{"formula": "MgZnO2", "sg": "P3m1", "case": "+2.4% biaxial strain in the (0001) plane, other dimensions held", "xc": "PBE+D3(BJ)", "E(ε) − E(0) [meV per atom]": 12.08, "mean in-plane stress σ∥ (positive = tensile) [GPa]": 6.618}
{"formula": "ordered HfSe₁.₅Te₀.₅", "sg": "Pm, no. 6", "xc": "PBE+D3(BJ)", "average volume per atom [Å³ per atom]": 25.5}
{"formula": "MgSc₂PbO₆", "sg": "P-6m2, no. 187", "xc": "MACE-MPA-0 (machine-learned potential)", "average volume per atom [Å³ per atom]": 12.9}
{"formula": "PtPdTeSe₃", "sg": "Pc, no. 7", "xc": "rev-vdW-DF2", "density of states within about 0.4 eV of the Fermi energy [states/eV per atom]": 0.286}
{"formula": "AuO2F6", "sg": "P-1", "xc": "r2SCAN+rVV10", "computed energy gap [eV]": 0.00}
{"formula": "SnPSe3", "sg": "P21/c", "case": "-1% uniaxial strain along [100]", "xc": "PET-MAD-S 1.6 (machine-learned potential)", "average volume per atom [Å³ per atom]": 26.6, "experiment": "unstrained SnPSe3 (P21/c): volume = 25.23 Å³/atom (diffraction)"}
{"formula": "LuYAl2O6", "sg": "P-3m1", "case": "on the lattice of LaYAl2O6", "xc": "optB88-vdW", "computed energy gap [eV]": 2.97}
{"formula": "hafnium monosilicide", "sg": "Cmmm, no. 65", "xc": "DFT-PBE", "remark": "without LO-TO splitting", "maximum zone-center phonon frequency (no LO-TO splitting) [cm-1]": 311}
{"formula": "CsKSn₂Cl₆", "sg": "P4/mmm, no. 123", "xc": "HSE06@PBE", "computed energy gap [eV]": 1.07}
{"formula": "Re₂O₄Cl₅", "sg": "P1, no. 1", "xc": "HSE06@PBE", "magnetic moment [Bohr magnetons per atom]": 0.09}
{"formula": "zirconia", "sg": "P4₂/nmc, no. 137", "xc": "SevenNet-l3i5 (machine-learned potential)", "average volume per atom [Å³ per atom]": 11.7, "experiment": "volume = 11.16 Å³/atom (diffraction)"}
{"formula": "ordered MgS₀.₅Se₀.₅", "sg": "P3m1, no. 156", "case": "at 4 GPa", "xc": "DFT-PBE", "cell parameter a [Å]": 4.062, "c [Å]": 6.502, "theoretical density [g cm⁻³]": 2.853, "average nearest-neighbour interatomic distance [Å]": 2.443, "smallest first-neighbour distance of selenium [Å]": 2.504, "maximum first-shell Se–neighbour separation r_max [Å]": 2.542}
{"formula": "HfNF", "sg": "F-43m, no. 216", "xc": "DFT-PBEsol", "average volume per atom [Å³ per atom]": 11.2}
{"formula": "Cd₂GeSiO₆", "sg": "R3, no. 146", "xc": "DFT-PBEsol", "lowest zone-center optical phonon frequency (negative if imaginary) [cm-1]": 112.1, "relative permittivity εr (electronic contribution, averaged over directions)": 4.453, "directionally averaged long-wavelength refractive index": 2.110, "signed birefringence (nε − nω)": 0.055}
{"formula": "BaMnSb₂", "sg": "I4/mmm, no. 139", "case": "at 2 GPa", "xc": "DFT-HSE06", "magnetic moment [Bohr magnetons per atom]": 0.00}
{"formula": "Ga₃Sb₂As", "sg": "P3m1, no. 156", "xc": "WC", "computed energy gap [eV]": 0.00}
{"formula": "Mg₂CdZnO₄", "sg": "P4/mmm, no. 123", "xc": "DFT-r2SCAN", "cell parameter a [Å]": 4.396, "c [Å]": 4.399, "theoretical density [g cm⁻³]": 5.673, "average nearest-neighbour interatomic distance [Å]": 2.198}
{"formula": "LiMn₄O₈", "sg": "R-3m, no. 166", "case": "+2% uniaxial strain along [0001], other dimensions held", "xc": "DFT-PBEsol", "average nearest-neighbour interatomic distance [Å]": 1.926, "smallest first-neighbour distance of oxygen [Å]": 1.892, "maximum first-shell O–neighbour separation r_max [Å]": 1.927}
{"formula": "ordered Sc₀.₅Al₀.₅N", "sg": "R-3m, no. 166", "case": "R-3m order with 38% unlike pairs", "xc": "DFT-r2SCAN", "computed energy gap [eV]": 0.89}
{"formula": "InAuS₃", "sg": "C2/c, no. 15", "case": "-1.2% biaxial strain in the (100) plane", "xc": "DFT-PBEsol", "electron band mass [m0]": 0.58}
{"formula": "In2PSb", "sg": "P3m1", "xc": "MACE-MPA-0 (machine-learned potential)", "elastic constant C44 [GPa]": 17.93}
{"formula": "ZrNbSi₂", "sg": "Pmmm, no. 47", "xc": "DFT-PBE", "remark": "doubtful: it includes the strain energy of another functional's geometry", "ΔEf [eV atom⁻¹]": -0.43}
{"formula": "Cs₂AuInBr₆", "sg": "Fm-3m, no. 225", "case": "at 2 GPa", "xc": "DFT-PBE", "cell parameter a [Å]": 10.93, "theoretical density [g cm⁻³]": 5.372, "average nearest-neighbour interatomic distance [Å]": 2.958, "smallest first-neighbour distance of cesium [Å]": 3.866, "maximum first-shell Cs–neighbour separation r_max [Å]": 3.866, "volumetric strain [%]": -6.311}
{"formula": "cubic strontium fluoride", "case": "+1.5% biaxial strain in the (001) plane", "xc": "PBE+D3(BJ)", "average volume per atom [Å³ per atom]": 16.8, "experiment": "unstrained SrF2 (Fm-3m): volume = 16.26 Å³/atom (diffraction)"}
{"formula": "4H-Ge", "sg": "P63/mmc", "case": "at 1.5 GPa", "xc": "DFT-r2SCAN", "remark": "doubtful: so small a gap may close between the k-points", "computed energy gap [eV]": 0.06}
{"formula": "Re₄S₅SeTe₂", "sg": "P3m1, no. 156", "case": "at 2 GPa", "xc": "PBE+D3(BJ)", "average volume per atom [Å³ per atom]": 18.1}
{"formula": "GaN", "sg": "Fmm2", "xc": "HSE06@PBE", "computed energy gap [eV]": 1.90, "experiment": "GaN (P63mc): band gap = 3.45 eV (298 K, direct)"}
{"formula": "Sr₂TiRuO₆", "sg": "I4/m, no. 87", "case": "+0.8% biaxial strain in the (001) plane", "xc": "DFT (LDA)", "magnetic moment [Bohr magnetons per atom]": 0.17}
{"formula": "Y2Sc2GaN5", "sg": "R3m", "case": "on the lattice of Y2Sc2InN5", "xc": "DFT-PBEsol", "electron band mass [m0]": 0.29}
{"formula": "BiSbS₃", "case": "atomically thin sheet, -0.8% biaxial strain in its plane", "xc": "HSE06@PBE", "computed lowest direct bandgap [eV]": 1.745}
{"formula": "InGa₂Al₂Sb₅", "sg": "R3m, no. 160", "xc": "DFT-PBE", "average volume per atom [Å³ per atom]": 31.4}
{"formula": "InGa2P3", "sg": "Imm2", "case": "at 2 GPa", "xc": "GFN1-xTB (tight binding)", "average volume per atom [Å³ per atom]": 22.8}